First-principles data

According to HSE06@PBE, a sheet of H4CdZnO4 [P2/m] (2 layers) has a calculated direct gap E_g,dir of 3.966 eV. At the r²SCAN level, the (100) surface of alpha-Bi2O3 [P21/c] (10.8 Å film) shows a calculated direct gap E_g,dir of 3.042 eV. Experiment gives bulk Bi2O3 (β, tetragonal, P-421c) a band gap of 2.58 eV. According to GGA-PBE, a (110)-oriented surface of B1 BaTe (9.8 Å film) has a calculated direct gap E_g,dir of 2.327 eV. At the AM05 level, rhombohedral GeSb2Se2Te2 [R3m, #160] shows a calculated direct gap E_g,dir of 0.353 eV. According to HSE06@PBE, a (10-10)-oriented surface of trigonal Cs5RbCl6 [P-3m1, #164] (12.6 Å film) has a calculated direct gap E_g,dir of 4.538 eV. According to HSE06@PBE, PbF2 [Fm-3m] has a calculated direct gap E_g,dir of 5.795 eV. Experiment gives PbF2 (Fm-3m) a band gap of 5.0 eV (CaF2 type, approximate). At the HSE level, hexagonal HgS [P6_3mc, #186] shows a calculated direct gap E_g,dir of 0.376 eV. Experiment gives HgS (P3121) a band gap of 2.0 eV (red form). According to LDA, the (11-20) surface of Ga5P3As2 [R3m] (5.9 Å film) has a calculated direct gap E_g,dir of 0.453 eV. Measurements on GaP0.6As0.4 (alloy, F-43m) find a smallest direct gap of 2.16 eV (polycrystal, 1e+17 carriers per cm³, 300 K, electroreflectance). According to HSE06@PBE, the (111) surface of vacancy-ordered double perovskite K2PtBr6 [Fm-3m] (18.3 Å film) has a calculated direct gap E_g,dir of 2.296 eV. At the rev-vdW-DF2 level, a 2D sheet of orthorhombic Ge2NBr [Pmn2_1, #31] (1 layer) shows a calculated direct gap E_g,dir of 1.201 eV. According to HSEsol, Al5P3As2 [R3m] has a calculated direct gap E_g,dir of 2.963 eV. According to HSE06@PBE, a (010)-oriented surface of monoclinic ordered Hf0.5Zr0.5O2 [Pc, #7] (5.0 Å film) has a calculated direct gap E_g,dir of 5.293 eV. According to HSE06@PBE, a (110)-oriented surface of antifluorite Li2Se [Fm-3m, #225] (12.8 Å film) has a calculated direct gap E_g,dir of 4.000 eV. According to PBE0@PBE, monoclinic ordered WS0.5Se1.5 [P2/m, #10] has a calculated direct gap E_g,dir of 2.288 eV. At the HSEsol level, polar orthorhombic HfO2 [Pca2_1, #29] shows a calculated direct gap E_g,dir of 6.190 eV. When HfO2 (phase not stated) is measured, the smallest direct gap is 5.9 eV. According to optB88-vdW, a (010)-oriented surface of orthorhombic BaH2 [Pnma, #62] (8.2 Å film) has a calculated direct gap E_g,dir of 2.598 eV. According to HSE, a (10-10)-oriented surface of hexagonal-diamond Ge [P6_3/mmc, #194] (6.9 Å film, hydrogen-capped) has a calculated direct gap E_g,dir of 1.624 eV. At the PBEsol+D3 level, a (110)-oriented surface of orthorhombic Li2SiO3 [Cmc2_1, #36] (14.0 Å film) shows a calculated direct gap E_g,dir of 4.442 eV. According to WC, a (010)-oriented surface of orthorhombic Ti2N2O [Cmc2_1, #36] (9.0 Å film) has a calculated direct gap E_g,dir of 2.232 eV. According to HSE06@PBE, a 2D sheet of monoclinic ordered W0.5Mo0.5SSe [Cm, #8] (5 layers) has a calculated direct gap E_g,dir of 1.844 eV. As measured, W0.5Mo0.5SSe (alloy, P63/mmc) has an optical gap of 1.74 eV (nanostructure, UV-Vis absorbance). At the HSE06@PBE level, a (001)-oriented surface of low cristobalite (SiO2) (5.3 Å film) shows a calculated direct gap E_g,dir of 5.309 eV. Experiment gives bulk SiO2 (P42/mnm) an optical gap of 8.75 eV (single crystal, 290 K, optical absorption threshold). At the HSEsol level, tetragonal In2GaAs3 [I-4m2, #119] shows a calculated direct gap E_g,dir of 0.519 eV. According to r2SCAN+D3(BJ), rhombohedral ordered GaSe0.5S0.5 [R3m, #160] has a calculated direct gap E_g,dir of 1.554 eV. According to WC, a (010)-oriented surface of monoclinic In3PAsSb [Cm, #8] (6.6 Å film) has a calculated direct gap E_g,dir of 0.844 eV.